First-principles data

kotulskite (PdTe) (at 3 GPa) was studied in PBE, where its volume equals 21.4 Å^3/atom. As measured, PdTe (P63/mmc) at ambient pressure has a volume of 21.17 Å³/atom (diffraction).
B4 ZnO (+3.6% biaxial strain in the (0001) plane) was studied in PBEsol, where its volume equals 12.1 Å^3/atom. As measured, unstrained ZnO (P63mc) has a volume of 11.80 Å³/atom (diffraction).
NaCl-type NaH was studied in PBEsol, where its lattice constant a equals 4.791 Å, its crystal density equals 1.449 g/cm3, its ⟨dNN⟩ equals 2.396 Å and its average distance between Na and its 6 nearest neighbours equals 2.396 Å. Experimentally, it has a = 4.89 Å (rock salt) and a density of 1.36 g/cm³ (298 K).
Within WC, NiSi (Pnma, orthorhombic) (on the lattice of PtSi) is found to have an electronic DOS in a window of about ±0.2 eV centered on the Fermi energy of 0.335 states/eV per atom.
Within AM05, TiSnS4 (I-4, tetragonal) is found to have an E_f of -0.67 eV atom⁻¹.
ScGaN2 (P3m1) (-1.5% biaxial strain in the (0001) plane) was studied in PBEsol, where its VRH shear modulus G equals 57.62 GPa, its Hill-averaged Young's modulus equals 155.2 GPa, its elastic constant C11 equals 272.8 GPa, its elastic constant C12 equals 129.1 GPa and its elastic constant C13 equals 123.4 GPa.
ScAg2Mg (Fm-3m, cubic) (on the lattice of ScAg2Al) was studied in LDA, where its electronic DOS in a window of about ±0.2 eV centered on the Fermi energy equals 0.603 states/eV per atom and its ⟨vF⟩ equals 5.487 10⁵ m/s.
rock-salt BaS (-2.4% biaxial strain in the (110) plane, other dimensions held) was studied in GW (G0W0@PBE), where its calculated band gap equals 3.25 eV. As measured, unstrained BaS (Fm-3m) has a band gap of 4.0 eV.